Calculated properties

| Crystal | Symmetry | Case | Method | Remark | Result | observed |
|---|---|---|---|---|---|---|
| corundum-type In2O3 | R-3c | (0001) surface, 7.3 Å film | DFT-PBEsol | - | IP 6.72 eV | In2O3 (Ia-3): ionisation energy = 8.15 eV |
| CdZnO2 | #65 | - | DFT-PBE | - | heat of formation -1.19 eV per atom | - |
| Ba2F2BrCl | #99 | Se incorporated on the Cl sublattice, 1 in 4 | DFT-PBEsol | - | net spin magnetic moment per cell 1 μB | - |
| alpha-Sn | Fd-3m | (111) surface, 11.3 Å film, hydrogen-capped | optB88-vdW | doubtful | vacuum work function 4.73 eV | - |
| NiPb3P4(100) surface | #121 | 14.8 Å film | DFT-r2SCAN | - | density of states N(E) averaged over approximately EF ± 0.2 eV 0.304 states/eV per atom | - |
| AlSb (aluminium antimonide) | - | - | LAK | - | volume per atom 30.8 Å³/atom | volume = 28.86 Å³/atom (diffraction) |
| CaCuP | #194 | - | DFT-r2SCAN | - | lattice constant a 4.014 Å; unit-cell parameter c 7.901 Å; crystal density 4.054 g cm⁻³; avg. NN distance rNN 2.560 Å; shortest nearest-neighbor distance 2.318 Å | a = 4.06, c = 7.811 Å (powder XRD) |
| SiGe | P3m1 | - | PET-OMAD-S (machine-learned potential) | - | heat of formation 0.01 eV per atom | - |
| BiSbSeTe2 | P2/m | sheet, 2 layers | PBE+D3(BJ) | - | CBM depth below vacuum 4.46 eV | - |
| In3PAsSb | #156 | neutral Sb monovacancy, 24-atom cell, from the pure elements | DFT-PBEsol | doubtful | defect formation energy 1.71 eV | - |
| TiAlGa2O6 | #146 | - | RPBE | doubtful: it includes the strain energy of another functional's geometry | heat of formation -2.07 eV per atom | - |
| PbSi5C6 | #8 | - | DFT-PBEsol | - | heat of formation 0.12 eV per atom | - |
| InGaZnO4 | R3m | (11-20) surface, 4.9 Å film | DFT (LDA) | - | calculated minimum direct energy gap 1.157 eV | bulk InGaZnO4 (R-3m): band gap = 3.27 eV (powder, optical gap) |
| AgCrSeTe | #8 | - | HSEsol | doubtful: the step to a band edge, which was taken from another method's bands, may not hold here | calculated band gap 0.29 eV | - |
| thortveitite-type magnesium diarsenate(110) surface | - | 15.5 Å film | DFT-PBE | doubtful: the cells may differ in a second way, such as a distortion that only some of them made, so their differences needn't come from the stated change | γ_surf 0.42 J m-2 | - |
| tetragonal BaNi2P4 | - | neutral Ni monovacancy, 28-atom cell | DFT-PBE | - | density of states N(E) averaged over approximately EF ± 0.4 eV 0.366 states/eV per atom | - |
| Ga3AlP2As2(010) surface | #8 | 5.9 Å film | DFT-PBEsol | - | γ_surf 0.85 J m-2 | - |
| InSbTe3 | #160 | two-dimensional crystal, 2 layers | PBE+D3(BJ) | doubtful | vacuum work function 5.10 eV | - |
| TiNbRu4Al2(10-10) surface | #166 | 5.0 Å film | DFT-PBE | - | density of states N(E) averaged over approximately EF ± 0.2 eV 0.757 states/eV per atom | - |
| B4 magnesium monoxide(11-20) surface | - | 5.0 Å film | rigid-ion Morse (force field) | - | γ_surf 1.28 J m-2 | MgO (phase not stated): surface energy = 1.2 J/m² (single crystal, effective cleavage initiation energy, approximate mean, precracked and tested at 77 K, double-cantilever beam cleavage) |
| LiCo3Fe3Si3Ge | #160 | - | rSCAN | doubtful: it includes the strain energy of another functional's geometry | ΔH_mix relative to LiCo3Fe3Ge4 (R3m) and LiCo3Fe3Si4 (R3m) 4.258 meV/atom | - |
| Li2RhGa | F-43m | (110) surface, 6.3 Å film | DFT-PBE | doubtful: it includes the strain energy of another functional's geometry | γ_surf 1.03 J m-2 | - |
| CaPbMg4S6O24 | #147 | - | LAK | - | electron effective mass 3.41 m0 | - |
| Sc2InY2N5(010) surface | #71 | 7.0 Å film | DFT-PBEsol | - | CBM depth below vacuum 3.06 eV | - |